{"formula": "HfAsSe", "sg": "Immm, #71", "xc": "r2SCAN+D4", "modulus of rigidity [GPa]": 75, "Young's modulus [GPa]": 182}
{"formula": "gamma-PbCsI3", "xc": "r2SCAN+rVV10", "volume [Å³ per atom]": 46.7, "observed": "volume = 44.51 Å³/atom (295 K, diffraction)"}
{"formula": "RuAu2O6", "sg": "C2/m, #12", "xc": "DFT-r2SCAN", "E_f [eV atom⁻¹]": -0.39}
{"formula": "WC-type MoP", "xc": "DFT-r2SCAN", "E_f [eV atom⁻¹]": -0.71}
{"formula": "Ni3NbSe5", "sg": "P3m1, #156", "xc": "r2SCAN+rVV10", "E_f [eV atom⁻¹]": -0.51}
{"formula": "Cu3Mn5", "sg": "P4/mmm, #123", "xc": "DFT-r2SCAN", "modulus of rigidity [GPa]": 56, "Young's modulus [GPa]": 140}
{"formula": "Ga2Ta5P", "sg": "I4/mcm, #140", "xc": "DFT-r2SCAN", "bulk modulus [GPa]": 206}
{"formula": "CoLuC", "sg": "P4_2/mmc, #131", "xc": "DFT-r2SCAN", "magnetization M [μB per atom]": 0.00}
{"formula": "CrRb2Se2", "sg": "Immm, #71", "xc": "DFT-HSE06", "calculated smallest direct gap [eV]": 2.58, "mass density [g/cm^3]": 4.06, "decomposition energy (negative if stable) [meV atom⁻¹]": -39}
{"formula": "Nb6NiS8", "sg": "P-3, #147", "case": "double counting: fixed, bands: r2scan, kelvin: 600", "xc": "r2SCAN+DMFT at 600 K with a fixed double counting", "proportion of states on the magnetic ions at the poorer edge of the DMFT band gap, defined as 0 if the gap is absent or set by a broad band [%]": 0.00}
{"formula": "Ir3Cr2Ti", "sg": "Pmma, #51", "xc": "DFT-r2SCAN", "E_f [eV atom⁻¹]": -0.49}
{"formula": "TiZr2O6", "sg": "C2/c, #15", "xc": "DFT-r2SCAN", "volume [Å³ per atom]": 10.8}
{"formula": "SiSe", "sg": "C2/m", "xc": "r2SCAN+rVV10", "E_f [eV atom⁻¹]": -0.34}
{"formula": "Zn2Ru3MnZr6O2", "sg": "R-3m, #166", "xc": "DFT-r2SCAN", "bulk modulus [GPa]": 169}
{"formula": "Nb2Cr4C3", "sg": "P21/m", "xc": "DFT-r2SCAN", "volume [Å³ per atom]": 11.7}
{"formula": "keutschite (Cu2AgAsS4)", "xc": "r2SCAN+rVV10", "volume [Å³ per atom]": 19.2}